DFT results

CuAu-type InCuS₂ by r2SCAN-L (remark: doubtful: it includes the strain energy of another functional's geometry) => formation energy from the elements -0.6 eV/atom [lab value: InCuS2 (I-42d): formation enthalpy -221.7 kJ/mol]
(100)-oriented tetragonal CuTlF₃ surface (I4/mcm, #140), 11.9 Å film by DFT-r2SCAN => DOS within ~0.2 eV of E_F 0.256 states/eV per atom
hexagonal Zn₂AgCa₂P₃ (P6₃/mmc, #194), neutral P-on-Zn antisite, 48-atom cell by optPBE-vdW (remark: doubtful) => cell spin magnetic moment 0.376 μB, maximum local spin moment 0.062 μB
(100)-oriented tetragonal NiCo₃ surface (I4/mmm, #139), 5.2 Å film by DFT-PBEsol => DOS within ~0.2 eV of E_F 1.448 states/eV per atom, spin polarization near the Fermi level -78.68 %, maximum local spin moment 1.871 μB
(001)-oriented orthorhombic V₂TiSi₆ surface (C222, #21), 19.1 Å film by SevenNet-l3i5 (machine-learned potential) => γ_surf 1.9 J/m^2
orthorhombic V₂ZnO₆ (Amm2, #38), neutral O vacancy (2-fold site), 36-atom cell, from the pure elements by r2SCAN+D3(BJ)-ATM (remark: doubtful: the cell isn't fully relaxed) => defect formation enthalpy ΔH_f 4.6 eV
Ti4TaRu3Cu2 (R3m), (11-20) surface, 4.3 Å film by DFT-HSE06 => work function φ 4.2 eV
tetragonal AuNi₄Y₂As₃ (P4̄m2, #115), neutral Ni vacancy (site 2 of 3), 30-atom cell, from the pure elements by BEEF-vdW (remark: doubtful: it includes the strain energy of another functional's geometry) => defect formation enthalpy ΔH_f 0.6 eV
monoclinic Al₂InBP₄ (Pm, #6), neutral P vacancy (site 4 of 4), 32-atom cell, from the pure elements by PET-OMat-S (machine-learned potential) => defect formation enthalpy ΔH_f 1.6 eV
UCo3 (C2/m), Fe substituting for Co (site 1 of 3), 1 in 27 by DFT-PBEsol => DOS within ~0.4 eV of E_F 1.611 states/eV per atom
orthorhombic La₁₂AlLu₂YO₄ (Pmm2, #25) by MACE-MPA-0 (machine-learned potential) => formation energy from the elements -1.2 eV/atom
monoclinic TiZr₂S₄Se₂ (Cm, #8), nanosheet, 2 layers by rVV10 => nearest-neighbor distance averaged over all atoms 2.526 Å, thickness t measured between outermost atomic centres 9.038 Å, avg. interlayer spacing 5.937 Å
(101)-oriented tetragonal Ni₄Rh surface (I4/mmm, #139), 10.0 Å film by DFT-PBEsol => γ_surf 2.6 J/m^2
Sc2S3 (C2/c), (010) surface, 10.8 Å film by SevenNet-0 (machine-learned potential) => γ_surf 0.5 J/m^2
(112̄0)-oriented rhombohedral ordered Cd₀.₈Hg₀.₂S₀.₄Se₀.₆ surface (R3m, #160), 4.2 Å film by DFT-r2SCAN => E_vac − E_VBM 5.9 eV
rhombohedral NiPdF₂ (R3̄m, #166) by DFT-HSE06 => DOS within ~0.2 eV of E_F 0.256 states/eV per atom, spin polarization near the Fermi level -73.68 %, maximum local spin moment 1.692 μB
double perovskite TaAlSr₂O₆, Na atom occupying a Ta lattice site, 1 in 4 by DFT-PBEsol => substitution energy E_sub 13.6 eV
(100)-oriented tetragonal ordered Ga₀.₈Al₀.₂Sb surface (I4̄, #82), 4.8 Å film by DFT-r2SCAN => E_vac − E_VBM 4.6 eV
monoclinic Al₅NiRu₄ (C2/m, #12) by DFT-HSE06 => computed band gap 0.0 eV
monoclinic ZnPdLa₂ (P2₁/m, #11) by r2SCAN+SOC => DOS within ~0.2 eV of E_F 0.833 states/eV per atom
TaW3MoN5 (P3m1), P substituting for N (site 1 of 5), 1 in 20 by DFT-HSE06 => DOS within ~0.4 eV of E_F 0.328 states/eV per atom
Rb5Cl4I (C2/m), (100) surface, 6.8 Å film by DFT (LDA) (remark: doubtful: it includes the strain energy of another functional's geometry) => γ_surf 0.5 J/m^2
monoclinic GaAlIn₄Te₂Se₄ (Cm, #8) by HSE06+D3 => computed band gap 1.3 eV
(001)-oriented orthorhombic PtSrH₄ surface (Immm, #71), 3.5 Å film by HSE06+BSE => E_b (lowest direct exciton) 1.236 eV, lowest dipole-allowed exciton energy 1.425 eV
hexagonal Sn₂PtTi₆ (P6̄2m, #189) by rev-vdW-DF2 => DOS within ~0.4 eV of E_F 1.107 states/eV per atom
YRhBi2 (P4/nmm), neutral Rh vacancy, 32-atom cell, from the pure elements by DFT-HSE06 (remark: doubtful: it includes the strain energy of another functional's geometry) => defect formation enthalpy ΔH_f 0.5 eV
(010)-oriented orthorhombic Ir₂S₃ surface (Pbcn, #60), 6.0 Å film by DFT-r2SCAN (remark: doubtful) => work function φ 5.4 eV
tetragonal Au₄Fe (I4/mmm, #139) by DFT-PBEsol => bulk modulus 173 GPa
orthorhombic VFeO₄ (Imma, #74) by CAM-B3LYP => computed widest DOS gap near the Fermi level E_F 5.204 eV, computed occupied-unoccupied gap 5.204 eV, maximum local spin moment 4.120 μB [lab value: VFeO4 (P-1): ordered moment 4.51 μB (for Fe, the largest of three sites, along the ellipse's major axis, at 2 K, by neutron diffraction); VFeO4 (phase I, P-1): band gap 2.1 eV]
MgCd3Te4 (P-43m) by DFT-r2SCAN => bulk modulus 40 GPa
PdBaGe₃, (100) thin film, about 9 Å thick, with Pt for the outermost Pd by DFT-r2SCAN => computed band gap 0.0 eV
monoclinic ordered MoSe₁.₅Te₀.₅ (C2/m, #12) by OFR2 (remark: doubtful: it includes the strain energy of another functional's geometry) => formation energy from the elements -0.6 eV/atom